Q: What does evGW0@r2SCAN give for ordered Sc₀.₆Al₀.₄N in No. 166 (under biaxial strain of +3% in the (0001) plane, other dimensions fixed)?
A: The computed lowest direct bandgap is 3.110 eV.

Q: What does DFT-PBEsol give for Mg₃BN₃ in No. 123?
A: The mean atomic volume is 11 Å^3/atom.
Measurements on Mg3BN3 (P63/mmc) find a volume of 12.46 Å³/atom (diffraction).

Task: estimate the SevenNet-l3i5 (machine-learned potential) result for Co₂NiGe₂ in No. 160 (+1.6% axial strain in the [112̄0] direction).
Answer: lowest optical-branch frequency at the BZ center (negative for an imaginary mode) 130.8 cm^-1

Q: What does DFT-HSE06 give for AgCNTe in Cm?
A: The mean atomic volume is 30 Å^3/atom.

Q: What does DFT-PBEsol give for CoCuAg₈ in No. 65 (fixed CoCuPt₈ cell) (remark: doubtful)?
A: The mean density of states in a window of roughly ±0.2 eV centred on EF is 0.523 states/eV per atom.

Q: What does DFT-r2SCAN give for Ba₆ZrTe₃Se₅ in No. 42?
A: The mean atomic volume is 40 Å^3/atom.

Task: estimate the PET-OMat-S+D3(BJ) (machine-learned potential) result for LuAgS₂ in No. 5.
Answer: VRH shear modulus G 28.41 GPa, VRH-averaged elastic modulus E 75.69 GPa, Poisson's ratio νH in the Hill approximation 0.332, longitudinal wave velocity of the polycrystalline aggregate 4.019 km/s, polycrystalline shear wave velocity 2.014 km/s and θD from the mean sound velocity 245.5 K

Q: What does GLLB-SC give for ordered Cd₂PbSe₁.₅S₀.₅Te in No. 5 (remark: doubtful)?
A: The electron effective mass m* is 0.39 mₑ.

Task: estimate the DFT-PBEsol result for InPO₂ in No. 166.
Answer: enthalpy of formation -1.0 eV atom⁻¹

Q: What does MS-B86bl give for Ti₂ZnPb in No. 123?
A: The mean density of states in a window of roughly ±0.2 eV centred on EF is 0.710 states/eV per atom and the average electron speed at the Fermi level is 3.851 10⁵ m/s.

Task: estimate the DFT-HSE06 result for TiPd₇ in No. 139 (under biaxial strain of +2.4% in the (100) plane, other dimensions fixed).
Answer: computed band-gap energy 0.0 eV

Task: estimate the DD-RSH-CAM result for anatase TiO₂ (+1.6% axial strain in the [001] direction).
Answer: computed lowest direct bandgap 5.080 eV
Measurements on unstrained TiO2 (anatase, I41/amd) find a smallest direct gap of 3.5 eV.

Q: What does WC give for Rb₃OBr in No. 221?
A: The mh* (harmonic average over directions) is 0.920 mₑ.

Task: estimate the GFN1-xTB (tight binding) result for ordered InAs₀.₂₅P₀.₇₅ in No. 221 (uniaxial [110] strain of +2%, laterally clamped).
Answer: E_strain 3.970 meV atom⁻¹ and longitudinal stress in uniaxial tension (+) or compression (−) 3.260 GPa

Task: estimate the DFT (LDA) result for ordered In₀.₇₅Ga₀.₂₅As₀.₂₅Sb₀.₇₅ in No. 160.
Answer: enthalpy of formation -0.1 eV atom⁻¹

Q: What does DFT-r2SCAN give for YTaO₄ in No. 141 (remark: doubtful)?
A: The mh* (harmonic average over directions) is 4.997 mₑ.

Task: estimate the DFT-PBEsol result for ordered In₀.₂Ga₀.₈P in No. 82.
Answer: c13 58.69 GPa, c33 125.3 GPa, c44 61.21 GPa, Poisson's ratio νH in the Hill approximation 0.253, empirical-model Hv 7.215 GPa and longitudinal wave velocity of the polycrystalline aggregate 5.778 km/s

Q: What does DFT-r2SCAN give for LaIrSn₃ in No. 107?
A: The density is 9.036 g/cm3, the average nearest-neighbor distance is 2.755 Å, the cell parameter a is 4.797 Å, the c is 10.98 Å and the ⟨dNN⟩ (Ir site, 5-fold coordination) is 2.599 Å.

Q: What does DFT-r2SCAN give for La6Cu2SiGeSe14 in P3 (-1.2% uniaxial strain along [1-100])?
A: The c is 6.192 Å, the density is 5.833 g/cm3, the average nearest-neighbor distance is 2.497 Å, the d_min(Ge–first shell) is 2.328 Å, the distance from germanium to the furthest atom in its first coordination sphere is 2.374 Å and the mean transverse normal strain is 0.350 %.

Q: What does mBEEF give for MoHgInF6 in P312?
A: The total magnetic moment per atom is 0.1 μ_B/atom.

Task: estimate the DFT-PBEsol result for Ti₄PtZn in No. 123.
Answer: mean density of states in a window of roughly ±0.2 eV centred on EF 0.715 states/eV per atom, VRH shear modulus G 64.03 GPa, VRH-averaged elastic modulus E 167.3 GPa, c11 207.5 GPa, c12 120.7 GPa and c13 123.0 GPa

Task: estimate the DFT-r2SCAN result for HfTiHg in No. 129 (fixed HfTiAg cell).
Answer: lowest optical-branch frequency at the BZ center (negative for an imaginary mode) 70.11 cm^-1

Q: What does PET-OMat-S (machine-learned potential) give for Ti₃Ta₂NbV₃Ru₃ in No. 35?
A: The mean atomic volume is 15 Å^3/atom.

Task: estimate the vdW-DF3-opt1 result for IrCu₂Al₄ in No. 65.
Answer: mean atomic volume 14 Å^3/atom

Task: estimate the DFT-HSE06 result for SrRhF₆ in No. 148 (remark: doubtful: it relaxed to a cell whose proportions differ from the given one's by over 8%).
Answer: total magnetic moment per atom 0.1 μ_B/atom

Q: What does LDA (VWN) give for hexagonal WC ((112̄0)-plane biaxial strain: +3%)?
A: The mean density of states in a window of roughly ±0.2 eV centred on EF is 0.145 states/eV per atom.

Task: estimate the TASK result for zinc-blende CdTe in No. 216 ((110)-plane biaxial strain: -1%).
Answer: computed lowest direct bandgap 1.897 eV
Measurements on unstrained CdTe (cubic, F-43m) find a band gap of 1.45 eV.

Q: What does DFT-r2SCAN give for ordered ScTe₀.₅Se₁.₅ in No. 1 ((010)-plane biaxial strain: -3%)?
A: The mean atomic volume is 25 Å^3/atom.

Q: What does DFT-r2SCAN give for BeZnSnPbP4 in I-4?
A: The computed lowest direct bandgap is 0.583 eV.

Task: estimate the DFT-r2SCAN result for Sr₆Ir₃ZnCd₂ in No. 8.
Answer: bulk modulus B 24 GPa

Task: estimate the SOGGA result for YZrInGa in No. 216 (remark: without LO-TO splitting).
Answer: ω_max(Γ) 176 cm^-1

Q: What does BLYP give for MnFeZn₄ in No. 123?
A: The mean density of states in a window of roughly ±0.2 eV centred on EF is 0.555 states/eV per atom, the spin polarization ratio near the Fermi energy is -26.26 % and the highest spin magnetic moment among all atomic sites is 2.861 Bohr magnetons.